First-principles data

ThAuH (space group Cmcm), (131)-oriented surface; r2SCAN; work function 3.40 eV
SrGa6Al6O19 (space group P63mc); r2SCAN; density 5.13 g/cm³; energy above competing phases 6 meV/atom; cohesive energy 5.71 eV/atom
Rh5Al3 (space group Cmmm); r2SCAN; formation energy -0.79 eV/atom
LaI2F (space group I4/m); r2SCAN+rVV10; volume 36.7 Å³/atom
In2S3 (space group I41/amd); r2SCAN; volume 24.1 Å³/atom; vs experiment: volume = 23.49 Å³/atom (293 K, diffraction)
Li2ZnGeSe2S2 (space group C2); r2SCAN+rVV10; bulk modulus 44 GPa
Sr6Ce2O9 (space group Cmcm); r2SCAN; formation energy -3.15 eV/atom
In4SbAsP2 (space group I-42m); DD-r2SCANH with spin-orbit coupling; excess of the least direct gap over the band gap by DD-r2SCANH 0.00 eV
TlAlO3 (space group Pnma); HSE06; calculated least direct gap 2.10 eV; calculated band gap with spin-orbit coupling 2.10 eV
MnSi2 (space group Cmce); r2SCAN; formation energy -0.21 eV/atom
Mg23ZnSb4As4N8 (space group P4/mmm); r2SCAN; net magnetic moment 0.00 μB/atom
Zn2GaS3I (space group Pnma); HSE06+D3; net magnetic moment 0.00 μB/atom
Li4Ca3Si2N6 (space group C2/c); r2SCAN; density 2.88 g/cm³; energy above competing phases 14 meV/atom; cohesive energy 4.52 eV/atom
Zr3TaN2 (space group Cmcm), (110)-oriented surface; r2SCAN; work function 4.01 eV
Cd3Zn7Al4Se15 (space group Cm); r2SCAN; density 4.94 g/cm³; energy above competing phases 38 meV/atom; cohesive energy 3.11 eV/atom
MnTe2 (space group P-3m1); r2SCAN+U; volume 28.0 Å³/atom; vs experiment: MnTe2 (Pa-3): volume = 27.89 Å³/atom (diffraction)